InGaPAs (P3m1) / SevenNet-l3i5 (machine-learned potential) / formation energy -0.29 eV/atom
Sr₂TaSnO₆ (C2/m) / DFT-PBE / density 6.597 g/cm³ / mean distance to the nearest neighbour 2.134 Å / lattice constant a 10.10 Å / lattice constant b 5.864 Å / lattice constant c 5.917 Å / β of the conventional cell 124.9 °
Na₆Te₂O₈FCl (Fm3̄m) / DFT-PBEsol / lowest optical phonon at the zone centre (negative if imaginary) 64.82 cm⁻¹
SiC (P3m1) / PET-OMAD-S (machine-learned potential) / transverse speed of sound in a polycrystal 7.426 km/s / elastic Debye temperature 1117 K; vs observed: SiC (3C, F-43m): Debye temperature 1200 K; SiC (phase not stated): transverse speed of sound 7.54 km/s (ceramic, armour-grade tile, density 3.152 g/cm3, ultrasonic)
CaGe3Se2S2 (P4/mmm) / PET-MAD-S 1.6 (machine-learned potential) (remark: without LO-TO splitting) / highest zone-center phonon frequency 261 cm-1
ZrGeO₄ (Pmn2₁) / DFT-PBE (remark: without LO-TO splitting) / highest zone-center phonon frequency 760 cm-1; vs observed: ZrGeO4 (I41/a): highest zone-centre phonon 802 cm⁻¹ (powder, Raman spectroscopy)
In₂TeS (Fmmm), biaxially strained by -1.6% in the (001) plane / DFT (r2SCAN) / energy relative to the unstrained cell 2.980 meV/atom / mean in-plane stress, positive in tension -0.994 GPa
3R-WSe2 (R3m) / GFN1-xTB (tight binding) (remark: doubtful: it relaxed to a cell whose proportions differ from the given one's by over 8%) / shear modulus (Hill average) 39.49 GPa / Young's modulus (Hill average) 95.29 GPa / elastic constant C11 183.6 GPa / elastic constant C12 25.10 GPa / elastic constant C13 13.95 GPa; vs observed: WSe2 (P63/mmc): Young's modulus 258.6 GPa (monolayer)
HfSn₃S₈, isolated sheet / HSE06@PBE / electron affinity 5.53 eV
CoCu (Pmmn) / DFT-PBEsol / density 9.382 g/cm³ / mean distance to the nearest neighbour 2.421 Å / lattice constant a 2.484 Å / lattice constant b 3.479 Å / lattice constant c 5.018 Å / mean distance from the Co site to its 12 nearest neighbours 2.474 Å
HfPb (Pm3̄m) / DFT-PBE (remark: without LO-TO splitting) / highest zone-center phonon frequency 111 cm-1
PtNi3SiGe3 (Pm), -0.8% biaxial strain in the (001) plane / DFT-PBEsol / volume 13.5 Å³/atom
NiTa2P3F3 (Cm) / DFT (r2SCAN) / calculated smallest direct gap 0.392 eV
spinel FeCr2S4 (Fd-3m), at 5 GPa / DFT-PBE / lattice constant a 9.724 Å / density 4.162 g/cm³ / mean distance to the nearest neighbour 2.264 Å / shortest distance from S to its first shell of neighbours 2.224 Å / longest distance from S to its first shell of neighbours 2.364 Å / change in volume -5.322 %; vs observed: FeCr2S4 (daubréelite, Fd-3m) at ambient pressure: density 3.83 g/cm³; FeCr2S4 (spinel, Fd-3m) at ambient pressure: a = 9.998 Å
fluorite-type CoSi₂ / DFT-PBEsol / volume 12.6 Å³/atom; vs observed: volume 12.87 Å³/atom (diffraction)
ZrSi₅N₈ (I4̄), uniaxial strain ε = -0.8% along [100] / DFT-PBE / calculated smallest direct gap 3.147 eV